Computed values

When unstrained BaZr0.5Sn0.5O3 (alloy, Pm-3m) is measured, the band gap is 4.2 eV (UV-vis diffuse reflectance at room temperature). Calculations on Ba2ZrSnO6 in P4/mmm (+2.4% biaxial strain in the (001) plane, other dimensions held) with DFT (LDA) yield a theoretical E_g (direct) of 2.084 eV.

Calculations on Mg4Co6O13 in Fmm2 with PBE+U yield a largest on-site spin moment of 2.960 μB.

With DFT-r2SCAN, we obtain for hexagonal gallium phosphide GaP in P6_3/mmc an average DOS within approximately ±0.2 eV of the Fermi level of 0.319 states/eV per atom.

With PET-OMat-S (machine-learned potential), we obtain for rhombohedral AlBN2 in R3m (+1% biaxial strain in the (0001) plane) (remark: without LO-TO splitting) a highest-frequency Γ mode without LO–TO splitting of 998 cm-1.

Calculations on tetragonal ordered GaTe0.6S0.4 in I4/mmm with PBE+D3(BJ) yield an average DOS within approximately ±0.2 eV of the Fermi level of 0.351 states/eV per atom.

With rigid-ion Morse (force field), we obtain for monoclinic ordered Sn0.75Ge0.25O2 in P2 (+1% uniaxial strain along [010]) a volume per atom of 11 A^3/atom.

With B3LYP, we obtain for Ga2AlInS6 in Cm a theoretical E_g (direct) of 2.290 eV.

Calculations on monoclinic Y2HfGeO7 in Cm (+1.6% uniaxial strain along [010], other dimensions held) with HSE06@PBE yield a theoretical E_g (direct) of 6.062 eV.

With DFT-PBEsol, we obtain for orthorhombic ordered In0.5Ga0.5S0.5Te0.5 in Pmn2_1 (remark: doubtful) a theoretical VBM–CBM gap of 0.6 eV.

With PBE+U, we obtain for tetragonal ordered SrTi0.5Zr0.5O3 in P4/mmm a volume per atom of 13 A^3/atom.

With SevenNet-l3i5 (machine-learned potential), we obtain for orthorhombic VGeSn in Fdd2 (remark: without LO-TO splitting) a highest-frequency Γ mode without LO–TO splitting of 273 cm-1.

Calculations on orthorhombic strontium iron chromium oxide Sr5Fe2CrO10 in Fmm2 with PBE+U yield a volume per atom of 15 A^3/atom.

Calculations on orthorhombic ordered Hf0.5Ti0.5VO4 in Cmm2 (-2.4% uniaxial strain along [100]) with DFT-PBE yield a magnetic moment of 0.2 μB/atom.

Experimentally, PbBiO2Cl (Cmcm) has an optical gap of 2.45 eV (at an unstated temperature, by diffuse reflectance, on a powder). With PBE0@PBE, we obtain for perite (PbBiO2Cl) a theoretical E_g (direct) of 3.610 eV.

Calculations on L12 Ni3Fe in Pm-3m (+1.6% biaxial strain in the (110) plane) with EAM (force field) yield an energy difference ΔE with respect to the unstrained lattice of 9.500 meV per atom and an average in-plane stress (σ_xx + σ_yy)/2 (tensile > 0) of 8.607 GPa.

Calculations on tetragonal copper selenide CuSe in P4/nmm with DFT (LDA) yield an average DOS within approximately ±0.2 eV of the Fermi level of 0.679 states/eV per atom and an average v_F of 4.525 10⁵ m/s.